Computed values

As measured, bulk MoP (P-6m2) has a band gap of 0 eV (a metal, no gap).
Q: What does DFT-LDA give for the (112̄0) surface of hexagonal MoP (8.1 Å thick layer)?
A: The computed band gap is 0.0 eV.

Task: estimate the DFT (PBEsol) result for the (112̄0) surface of Al₃AsSb₂ [P3m1, no. 156] (4.2 Å thick layer).
Answer: surface energy 0.5 J/m2